C5H6O6U (P21/c): theory against experiment

Volume: calculated: r²SCAN+rVV10 10.44 Å³/atom | lab: 11.03 Å³/atom (298 K, diffraction)